DFT results

LiHgAsO4 in Cmcm, #63, (001) surface plane / r²SCAN (remark: may be polar) / E_surf 1.3 J/m2
Ho3TlC in Pm-3m / r²SCAN+rVV10 / ρ_calc 10.40 g/cm^3 / energy relative to competing phases -152 meV per atom / density of states at the Fermi level 0.06 per eV per atom
PdRu2Nb4Te12 in C2/m, #12 / r²SCAN+rVV10 / net magnetic moment μ 0.0 μ_B/atom
CaCu2Al in P63/mmc, #194 / r²SCAN / elastic shear modulus 35 GPa / E-modulus 87 GPa
VWAsP in Pmn21, #31, (120) surface plane / r²SCAN+rVV10 / vacuum work function 4.6 eV
C14 Laves phase ZrRu2, (10-10) surface plane / r²SCAN / vacuum work function 3.8 eV
cadmium germanium nitride (CdGeN2) in Pna21, #33 / the study of doping limits (r²SCAN, against HSE06's band edges) / depth of the n-type pinning level below the bottom of the conduction band -1.15 eV / p-type doping limit relative to the valence band maximum 1.43 eV / max(n-type doping limit below CBM, p-type doping limit above VBM) 1.43 eV
Ruddlesden-Popper Sr2MnO4 / r²SCAN / incompressibility 139 GPa [experiment: bulk modulus = 129 GPa (layered perovskite, quoted from earlier high-pressure experiment)]
Ti5Si4 in P41212, #92, Mn at infinite dilution / r²SCAN / Mn solution enthalpy -0.16 eV / Mn dissolution enthalpy under solute-saturated conditions 0.25 eV / ΔV per Mn atom -4.7 Å³
AgMo6S8 in R-3, #148 / r²SCAN / V/N 18 A^3/atom
Li3Ag3Sn in R3m, #160 / r²SCAN+rVV10 / incompressibility 49 GPa
La5AlTe4 in I4/m / r²SCAN+rVV10 / elastic shear modulus 29 GPa / E-modulus 74 GPa